DFT results

HSE06 gives B1 Ge1 Li1 O3 in No. 173 a volume of 14.5 Å³ per atom.
r2SCAN gives Mg2 P2 Zn1 in No. 156 a volume of 18.2 Å³ per atom.
r2SCAN gives Hg1 Mg1 Si1 in No. 216 a volume of 21.0 Å³ per atom.
r2SCAN+U gives Al2 Mn1 O4 in No. 91 a volume of 9.8 Å³ per atom.
r2SCAN+rVV10 predicts that Ag3Au3Ta2Te8 in R3m has a volume of 31.1 Å³ per atom.
r2SCAN+D4 gives Au1 Se1 in No. 14 a volume of 22.6 Å³ per atom. In experiments on Au1 Se1 (C2/m), the volume is 23.02 Å³/atom (diffraction).
rev-vdW-DF2 predicts that Hg3 O7 S2 in No. 15 has a volume of 16.9 Å³ per atom.
r2SCAN gives Cd1 Ga1 Rb2 Se4 Tl1 in No. 19 a volume of 32.1 Å³ per atom.
r2SCAN gives K12 O6 Ta1 in No. 148 a volume of 35.4 Å³ per atom.
r2SCAN predicts that ZnAl3ZrN5 in R3m has a volume of 11.2 Å³ per atom.
r2SCAN gives ScGaAl2O6 in Pna21 a volume of 10.1 Å³ per atom.
r2SCAN+rVV10 predicts that Br3 K5 O2 in No. 54 has a volume of 28.9 Å³ per atom.
r2SCAN+rVV10 gives Ba1 F1 In1 Sb1 in No. 129 a volume of 26.7 Å³ per atom.
r2SCAN predicts that Ba1 Ga1 O5 Sc1 Sr1 in No. 5 has a volume of 14.8 Å³ per atom.
r2SCAN gives Co1 P4 Pt1 in No. 14 a volume of 14.4 Å³ per atom.
PBEsol gives Al6 Ba3 O16 Si2 in No. 5 a volume of 14.9 Å³ per atom.
r2SCAN gives Hf2 O6 Sn1 in No. 60 a volume of 12.2 Å³ per atom.
r2SCAN predicts that Hf1 N4 Ti1 Zn2 in No. 7 has a volume of 12.0 Å³ per atom.
r2SCAN+rVV10 predicts that chalcopyrite InGaAs2 has a volume of 25.1 Å³ per atom.
r2SCAN predicts that InGa2N3 in Cmc21 has a volume of 12.6 Å³ per atom.
r2SCAN gives Co2 I5 Mg2 Ti9 in No. 115 a volume of 25.9 Å³ per atom.
r2SCAN+rVV10 gives B2 C1 Th1 in No. 51 a volume of 12.4 Å³ per atom.
revTPSS gives full-Heusler Mn2TiAl a volume of 12.8 Å³ per atom.
r2SCAN+U gives Zn2W3O8 in R-3m a volume of 11.3 Å³ per atom.